Simulation summary

Crystal & Symmetry & System & measured & Method & Remark & Result \\
\hline
TiSi2C3 & P3m1 & -3% uniaxial strain along [0001] & - & r2SCAN & - & length of lattice vector a 3.164 angstrom; unit-cell parameter c 7.632 angstrom; crystal density 3.514 g cm⁻³; average distance from each atom to its closest neighbor 1.887 angstrom; min. C–1NN distance 1.847 angstrom; first-shell C bond distance (max.) 2.033 angstrom \\
BaSe$_2$ & I4/mcm & - & BaSe2 (C2/c): volume 33.10 Å³/atom (diffraction) & PET-MAD-S 1.6 (machine-learned potential) & - & cell volume per atom 31.7 Å^3/atom \\
GaNi$_2$Pd & P4/mmm & - & - & PBEsol & - & formation enthalpy -0.33 eV/atom \\
GaIr$_2$Sc & Fm$\bar{3}$m & - & - & PBEsol & - & density of electronic states g(E) within roughly 0.2 eV on either side of the Fermi level 0.100 states/eV per atom \\
PoO$_2$ & Fm$\bar{3}$m & under biaxial strain of +3% in the (001) plane & - & SOGGA & - & min. optical phonon freq. at Γ (imag. as negative) 56.74 1/cm \\
LiHgSBr & P3m1 & - & - & v2-sregTM & - & m$_e$* 0.10 m₀ \\
scheelite-type MoPbO$_4$ & - & - & formation enthalpy -1051.9 kJ/mol (wulfenite, 298.15 K) & LDA & - & formation enthalpy -2.07 eV/atom \\
ordered In$_{0.2}$Ga$_{0.8}$P$_{0.2}$As$_{0.8}$ & R3m & under an applied pressure of 3 GPa & - & HSE06 & - & cell volume per atom 22.6 Å^3/atom \\
Cu$_2$AgFrTeSe & Cm & 1:1 superlattice & - & PET-MAD-S 1.6+D3(BJ) (machine-learned potential) & doubtful: it relaxed to a cell whose proportions differ from the given one's by over 8% & G$_{VRH}$ 7.21 GPa; E$_{Hill}$ 19.23 GPa; maximum zone-centre vibrational frequency of the computational cell 297.4 1/cm; Hill-averaged Poisson ratio 0.334; speed of sound (longitudinal, polycrystalline) 2.270 km s⁻¹; transverse acoustic velocity v$_T$ in polycrystalline form 1.135 km s⁻¹ \\
In2TeS4 & C2/m & - & - & PET-MAD-S 1.6+D3(BJ) (machine-learned potential) & - & bulk modulus 22 GPa \\
GaRuMg & Pmmm & - & - & HSE06 & - & formation enthalpy -0.30 eV/atom \\
Mg2Ti2Pd & I4/mmm & - & - & r2SCAN & - & min. optical phonon freq. at Γ (imag. as negative) 105.6 1/cm \\
SnY$_2$CaO$_6$ & R3 & - & - & SevenNet-0 (machine-learned potential) & - & formation enthalpy -2.91 eV/atom \\
SnBaN$_2$ & I$\bar{4}$2d & - & - & PBEsol & - & bulk modulus 86 GPa \\
InAlS3 & R3m & +2.25% biaxial strain in the (0001) plane & - & r2SCAN+D3(BJ) & - & ε$_⊥$ (normal to the (0001) plane) -2.097 % \\
TiMoGeC3 & P3m1 & -0.8% biaxial strain in the (0001) plane & - & PET-MAD-S 1.6 (machine-learned potential) & - & E(ε) − E(0) 1.155 meV/atom; direction-averaged in-plane stress σ$_{ip}$ (positive for tension) -1.978 GPa \\
SnCdO$_3$ & P2$_1$/m & uniaxially strained by -2.25% along [010] & - & r2SCAN & - & ε$_s$ 9.3 \\
baddeleyite-type HfO$_2$ & - & under an applied pressure of 4 GPa & HfO2 (monoclinic, P21/c) at ambient pressure: smallest direct gap 5.61 eV (powder, 300 K, diffuse reflectance) & HSE06 & - & computed minimum direct energy gap 5.812 eV \\
FePdOTe & P4/nmm & uniaxially strained by -1.5% along [110] & - & HSE06 & doubtful: it relaxed to a cell whose proportions differ from the given one's by over 8% & magnetic moment 1.12 μ_B/atom \\
BaMn2PbGe & Cmcm & - & - & PBEsol & not the ground state & cell volume per atom 23.5 Å^3/atom \\
CdGeAs$_2$ & C2 & - & - & PBEsol & - & density of electronic states g(E) within roughly 0.4 eV on either side of the Fermi level 0.228 states/eV per atom; maximum zone-centre vibrational frequency of the computational cell 265.5 1/cm \\
CdSiTeO$_6$ & P312 & - & - & PBEsol & - & stiffness matrix element C33 159.4 GPa; stiffness matrix element C44 40.31 GPa; Hill-averaged Poisson ratio 0.306; speed of sound (longitudinal, polycrystalline) 6.177 km s⁻¹; transverse acoustic velocity v$_T$ in polycrystalline form 3.265 km s⁻¹; θ$_D$ from elastic constants 482.6 K \\
Cu$_2$LaP$_2$ & P$\bar{3}$m1 & - & - & r2SCAN & - & formation enthalpy -0.80 eV/atom \\
V2MoSi & Ama2 & - & - & PBEsol & - & min. optical phonon freq. at Γ (imag. as negative) 189.8 1/cm \\